PBEsol run on C3 Fe1 S6 Ta6 in C2/m finished: volume = 14.1 Å3/atom
SOGGA run on In6Al2Sb3As5 in R3m, at 4 GPa finished: volume = 27.1 Å3/atom
LDA run on Ga2Te5 in I4/m, +3% uniaxial strain along [100], other dimensions held (remark: doubtful) finished: hole eff. mass (directional harmonic avg.) = 0.432 m₀
HSE06 run on Ba6ZrO8 in Fm-3m finished: volume = 20.7 Å3/atom
PBEsol run on Ge1 O8 Si1 Zr2 in Pmma finished: formation energy per atom = -2.73 eV per atom
HSE06 run on Cr2 Ta1 in Fd-3m finished: Poisson's ratio (Voigt–Reuss–Hill average) = 0.402, longitudinal acoustic velocity (polycrystalline average) = 5.488 km s⁻¹, shear sound speed (polycrystalline) = 2.225 km s⁻¹, Debye temperature from elastic constants = 315.2 K
evGW@r²SCAN run on Sr2HfTiO6 in P4/mmm finished: strong-absorption onset (α = 10 μm⁻¹) = 5.915 eV, reflectivity at 589 nm = 10.88 %, refractive index at 589 nm = 1.985, 589 nm extinction coefficient = 0.000, refractive index at 193 nm = 2.664, 193 nm extinction coefficient = 0.399
MACE-MPA-0 (machine-learned potential) run on C15 PuNi2 in Fd-3m finished: volume = 15.1 Å3/atom; vs experiment: volume = 15.29 Å³/atom (diffraction)
HSE06 run on N1 Si1 Y3 in Pm-3m finished: DOS near E_F (about ±0.2 eV) = 0.439 states/eV per atom
rev-vdW-DF2 run on F3 H1 in P21/m finished: length of lattice vector c = 8.602 angstrom, β angle of the conventional unit cell = 95.72 deg, average F-site bond length (first coordination sphere) = 1.272 angstrom
PBEsol run on Hf2 O8 Si1 Zr1 in Pm finished: formation energy per atom = -3.22 eV per atom
r²SCAN+D3(BJ) run on HgCl2 in Pnma finished: volume = 26.8 Å3/atom; vs experiment: volume = 27.37 Å³/atom (diffraction)